DFT results

orthorhombic silicon diphosphide (Pnma, No. 62); r2SCAN+rVV10 (remark: without LO-TO splitting); highest zone-center phonon frequency 544 cm-1; vs lab value: SiP2 (Pa-3): highest zone-centre phonon 485 cm⁻¹ (Raman scattering)
tetragonal PbThTe (P4/nmm, No. 129); r2SCAN+rVV10; density 10.30 g/cm³; energy above competing phases 6 meV/atom; cohesive energy 5.03 eV/atom; states at Fermi level 0.27 per eV per atom
orthorhombic Cs₄SbP₃ (Pmmm, No. 47); r2SCAN+rVV10; formation energy -0.50 eV/atom
orthorhombic Rb₄LiGaO₄ (I222, No. 23); r2SCAN; density 4.36 g/cm³; energy above competing phases 17 meV/atom; cohesive energy 3.53 eV/atom
tetragonal scandium niobate (I4₁/amd, No. 141); r2SCAN; volume 13.0 Å³/atom
tetragonal NaAlGe (P4/nmm, No. 129); PBEsol; computed band gap 0.00 eV
YAu2Si2 (I4/mmm); PBEsol, Reuss's bound at 300 K; Reuss bulk modulus at 300 K by PBEsol 121 GPa
monoclinic Sc₂Ta₄O₂Se₁₁ (C2/m, No. 12); r2SCAN+rVV10; density 6.40 g/cm³; energy above competing phases 124 meV/atom; cohesive energy 5.43 eV/atom
K3AgSe2 (R-3c); r2SCAN+rVV10; formation energy -1.04 eV/atom
triclinic Ca(IO₃)(OH) (P1, No. 1); r2SCAN; volume 16.1 Å³/atom
SrSiP2O8 (P-3), temperature: 300; Boltzmann equation in PET-MAD (on a structure that the potential relaxed and DFT didn't); free path beyond which half of the heat is carried at 300 K by the Boltzmann equation in a learned potential 3.4 nm
Tl2Hg3S4 (C2/c); r2SCAN+rVV10; density 8.26 g/cm³; energy above competing phases -10 meV/atom; cohesive energy 2.45 eV/atom
rhombohedral rubidium niobate (R3m, No. 160); HSE06; electronic permittivity 4.26; lowest optical vibration at Γ 162 cm⁻¹; highest vibration at Γ, with the longitudinal shift 802 cm⁻¹
tetragonal LiBiF₄ (I4₁/a, No. 88), temperature: 300; Boltzmann equation in PET-MAD, on a structure that the potential relaxed and DFT didn't; mean lattice thermal conductivity at 300 K by the Boltzmann equation in a learned potential 1.98 W/(m K); lattice thermal conductivity in its best direction at 300 K by the Boltzmann equation in a learned potential 2.14 W/(m K); lattice thermal conductivity in its worst direction at 300 K by the Boltzmann equation in a learned potential 1.90 W/(m K); ratio of the best direction's lattice thermal conductivity to the worst's at 300 K by the Boltzmann equation in a learned potential 1.13; mean lattice thermal conductivity with one isotope of each element at 300 K by the Boltzmann equation in a learned potential 1.98 W/(m K); mean width of the phonons, as a share of their frequency, at 300 K by the Boltzmann equation in a learned potential 6.1 %
Cs4RbAu2Cl3 (Amm2); r2SCAN+rVV10; density 5.41 g/cm³; energy above competing phases 11 meV/atom; cohesive energy 3.06 eV/atom
cubic LuCu₅ (F4̄3m, No. 216); r2SCAN; net magnetic moment 0.00 μB/atom